Calculated properties

alpha-Zr, P = 4 GPa by optB86b-vdW (remark: without LO-TO splitting) => ω_max(Γ) 179 cm-1
KInSe2 (space group I4/mcm), in the TlInSe2 lattice by PBEsol (remark: without LO-TO splitting) => ω_max(Γ) 232 cm-1
CaO by PBEsol (remark: without LO-TO splitting) => ω_max(Γ) 277 cm-1 [experiment: highest zone-centre phonon 295 cm⁻¹ (infrared dielectric response)]
WMoGe2Si2 (space group P4mm) by r²SCAN (remark: without LO-TO splitting) => ω_max(Γ) 382 cm-1
RuTaAl2 (space group I4/mmm) by PBEsol (remark: without LO-TO splitting) => ω_max(Γ) 337 cm-1
BaCu2O2 (space group I4/mmm) by MACE-MPA-0 (machine-learned potential) (remark: without LO-TO splitting) => ω_max(Γ) 354 cm-1
beta-CsCl by PBEsol (remark: without LO-TO splitting) => ω_max(Γ) 98 cm-1 [experiment: CsCl (Pm-3m): highest zone-centre phonon 101 cm⁻¹ (film, far-infrared transmission)]
In4As3Sb (space group I-42m) by PET-OMAD-S (machine-learned potential) (remark: without LO-TO splitting) => ω_max(Γ) 215 cm-1
GaAlSb2 (space group R3m) by PBEsol (remark: without LO-TO splitting) => ω_max(Γ) 317 cm-1
TiAgGa2 (space group P3m1) by PBEsol (remark: without LO-TO splitting) => ω_max(Γ) 245 cm-1
rock-salt TiC (space group Fm-3m), at 9 GPa by GFN1-xTB (tight binding) (remark: without LO-TO splitting) => ω_max(Γ) 414 cm-1
Heusler ZrCu2Al (space group Fm-3m) by PBEsol (remark: without LO-TO splitting) => ω_max(Γ) 264 cm-1